Calculated properties

* AsGe2Mg2PSb2 (C2): r²SCAN average volume per atom 27.0 Å³ per atom
* AlW4 (I4/m): HSE average volume per atom 15.6 Å³ per atom
* BaN6 (barium azide) (P2_1/m): r²SCAN average volume per atom 16.2 Å³ per atom
* CuGaSrZn2 (Imm2): GGA-PBEsol average volume per atom 18.9 Å³ per atom
* PbCd3S4 (Cm): PET-MAD-S 1.6 (machine-learned potential) average volume per atom 25.9 Å³ per atom
* Y3NiSn5 (P-62m): GGA-PBEsol average volume per atom 23.6 Å³ per atom
* CrGaMn (Fmm2): MACE-MPA-0 (machine-learned potential) average volume per atom 12.6 Å³ per atom
* Bi3C6N12Y (R3): MACE-MPA-0 (machine-learned potential) average volume per atom 17.3 Å³ per atom
* In3Sn4Ti4Tl (Cm): PET-OMat-S (machine-learned potential) average volume per atom 21.4 Å³ per atom
* CuIn2Pd8 (C2/m): r²SCAN average volume per atom 15.5 Å³ per atom
* Ga2PZr6 (P-62m): GGA-PBEsol average volume per atom 19.4 Å³ per atom
* CaSnO3 (calcium stannate) (R-3): SevenNet-0 (machine-learned potential) average volume per atom 13.9 Å³ per atom [measured: volume 13.29 Å³/atom (diffraction)]
* Al6Cu5Rh (Cmmm): r²SCAN average volume per atom 13.0 Å³ per atom
* AlGa2N3Zr6 (C2/m): PET-OMat-S (machine-learned potential) average volume per atom 16.3 Å³ per atom
* NaLiZnSe2 (C2/m): HSE average volume per atom 22.5 Å³ per atom
* C2FeY2 (C2/m): GGA-PBEsol average volume per atom 15.1 Å³ per atom